First-principles data

[HSE06] orthorhombic NbMo2VC4 (Cmmm, No. 65): formation enthalpy = -0.2 eV per atom
[SCAN+rVV10] tetragonal In7P2As2Sb3 (I-4m2, No. 119): formation enthalpy = -0.2 eV per atom
[r²SCAN] orthorhombic Ga2Ru (Fddd, No. 70) (remark: without LO-TO splitting): highest-frequency Γ mode without LO–TO splitting = 294 cm-1
[r²SCAN] orthorhombic CdHg4SSe4 (Imm2, No. 44): calculated band-gap energy = 0.0 eV
[DD-PBE0+SOC] Sr2PbO4 (P21/m), at 4 GPa: calculated band-gap energy = 4.1 eV [expt.: Sr2PbO4 (Pbam): optical gap 1.75 eV (roughly, at room temperature, by diffuse reflectance, on a powder)]
[r²SCAN] tetragonal HgCuAgSiSe4 (I-4, No. 82) (remark: without LO-TO splitting): highest-frequency Γ mode without LO–TO splitting = 397 cm-1
[TPSS] rhombohedral Pb3GeO6 (R-3, No. 148), on the lattice of Pb3SnO6: calculated band-gap energy = 0.3 eV
[PET-OMat-S (machine-learned potential)] rhombohedral RbSbTe2 (R-3m, No. 166) (remark: without LO-TO splitting): highest-frequency Γ mode without LO–TO splitting = 146 cm-1